Cd₂HgS₂Te (space group P3m1, #156), (112̄0) surface plane, 8.6 Å film
functional: LDA
ionisation energy: 5.8 eV

3R-tungsten disulphide, 2D sheet, 3 layers
functional: PW91
remark: doubtful
ionisation energy: 5.1 eV
measured: WS2 (R3m): ionisation energy 5.74 eV (film, 1 layer)

Ti₃Co₃SiGe₂ (space group P6̄, #174)
functional: PBE
density: 6.727 g/cm^3
mean nearest-neighbor separation: 2.424 angstrom
lattice parameter along the a axis: 6.115 angstrom
c: 3.764 angstrom
average distance d_avg from Ge to the 9 nearest atoms: 2.524 angstrom
average distance d_avg from Si to the 9 nearest atoms: 2.496 angstrom

indium(III) phosphide (InP), (110)-oriented film, about 10 Å thick, with Sb for the outermost P
functional: PBEsol
ionisation energy: 4.3 eV

PtSSe (space group C2/m, #12), Sb-on-Pt substitution (Sb_Pt) (next to 2 S and 4 Se), 25% Sb
functional: r2SCAN+rVV10
remark: doubtful
N(E) within ~0.4 eV of E_F: 0.288 states/eV per atom

spinel MnFe2O4 (space group Fd-3m)
functional: PBE
remark: not the ground state; doubtful
cell volume per atom: 11 Å^3/atom
measured: volume 10.96 Å³/atom (diffraction)

Y2Al5InN8 (space group R-3m)
functional: PBE
reciprocal of the direction-averaged inverse hole effective mass: 0.679 mₑ

ordered Ge₀.₅Sn₀.₅O₂ (space group P2₁/c, #14), (001) surface plane, 7.7 Å film
functional: revPBE
remark: doubtful: it includes the strain energy of another functional's geometry
E_surf: 1.2 J/m²

arsenic(III) selenide (As₂Se₃) (space group C2/m, #12), neutral Se vacancy (V_Se) (site 1 of 3), 30-atom cell, Se-rich
functional: TPSS
remark: doubtful: it includes the strain energy of another functional's geometry
E_form: 1.2 eV

PdNiGeSi (space group Pmm2, #25)
functional: MACE-MPA-0 (machine-learned potential)
frequency of the lowest Γ-point optical mode (negative values denote imaginary frequencies): 79.88 1/cm

YMn2GeC (space group Cmcm), (100) surface, 3.7 Å film
functional: PBEsol
E_vac − E_F: 4.0 eV

alpha-copper indium diselenide, (110) surface plane, 8.2 Å film
functional: PBEsol
E_surf: 0.4 J/m²

Si₃GeSn₂ (space group Imm2, #44)
functional: r2SCAN
average electron effective mass: 0.27 mₑ

TiPt3 (space group Cmmm), under -0.5% of biaxial strain in the (110) plane
functional: WC
N(E) within ~0.4 eV of E_F: 0.565 states/eV per atom

KAgSb₂S₄ (space group C2, #5)
functional: PBEsol+D3
remark: doubtful: it includes the strain energy of another functional's geometry
formation energy referenced to the C2/c phases of KSbS₂ and AgSbS₂: 67.97 meV/atom

MnPdGe, (101̄0)-oriented film, about 10 Å thick, with Ni for the outermost Pd
functional: r2SCAN
E_vac − E_F: 4.5 eV

ordered PtS₀.₅Se₁.₅ (space group Pm, #6), 2D sheet, 1 layer
functional: optB88-vdW
theoretical E_g: 1.4 eV

MgO (space group Fm-3m)
functional: SevenNet-l3i5 (machine-learned potential)
compression modulus: 134 GPa
measured: bulk modulus 160 GPa (NaCl-type cubic, powder, 300 K, synchrotron XRD in diamond-anvil cell)

VSe2 (space group P-3m1), sheet, 3 layers
functional: rev-vdW-DF2
E_vac − E_F: 5.3 eV
measured: VSe2 (P-3m1): work function 5 eV (film, 1 layer, 300 K, synchrotron photoemission)

TiWCP (space group R3m, #160), (112̄0) surface plane, 6.3 Å film
functional: PBEsol
mean nearest-neighbor separation: 2.161 angstrom
separation of the film's two opposite outermost atomic planes: 5.251 angstrom
minimum interatomic distance: 2.052 angstrom

Hf₃S₄Se₂ (space group C2/m, #12)
functional: PBE+D3(BJ)
theoretical E_g: 0.6 eV

barium manganate(V) (Ba₃Mn₂O₈) (space group R3̄m, #166), neutral O vacancy (V_O) (5-fold site), 26-atom cell
functional: r2SCAN
average outward displacement of the defect's nearest neighbors: 0.850 angstrom
displacement d_max of the most displaced host atom: 0.851 angstrom

HgZn₂SeTe₂ (space group P3m1, #156)
functional: PET-MAD-S 1.6 (machine-learned potential)
Hill shear modulus: 20.03 GPa
polycrystalline Young's modulus (Hill): 52.53 GPa
elastic constant C11: 74.01 GPa
elastic constant C12: 30.55 GPa
elastic constant C13: 29.89 GPa
elastic constant C33: 89.58 GPa

PdTa₂S₃Se₃, 2D sheet
functional: PBEsol
remark: doubtful
E_vac − E_F: 5.5 eV

Hf₃ZrCN₃ (space group Pmm2, #25), neutral B in an interstitial position (Bᵢ), 32-atom cell, from the pure elements
functional: PBE
remark: doubtful: it includes the strain energy of another functional's geometry
E_form: 3.9 eV

ordered Hf₀.₇₅Zr₀.₂₅Se₂ (space group P2/m, #10), 2D sheet, 1 layer
functional: optB88-vdW
theoretical E_g: 0.5 eV

zinc silicon nitride (ZnSiN₂) (space group R3m, #160)
functional: HSE06@PBE
theoretical direct gap E_g,dir: 2.057 eV

ZB gallium(III) arsenide, N-on-As substitution (N_As), 1 in 16
functional: PET-OMat-S+D3(BJ) (machine-learned potential)
substitution energy: 0.6 eV

orthorhombic Cu2GeSe3 (space group Imm2), (010) surface, 11.9 Å film
functional: PBE
E_vac − E_F: 4.8 eV

body-centered cubic niobium metal, (311) surface plane, 5.0 Å film
functional: PBEsol
E_vac − E_F: 3.7 eV
measured: work function 4.29 eV ((311) face)

monoclinic zinc tungstate, (001) surface plane, 7.5 Å film
functional: PET-MAD-S 1.6 (machine-learned potential)
E_surf: 1.2 J/m²

Al₂Cu (space group P3̄m1, #164)
functional: PBE+D3(BJ)
N(E) within ~0.4 eV of E_F: 0.269 states/eV per atom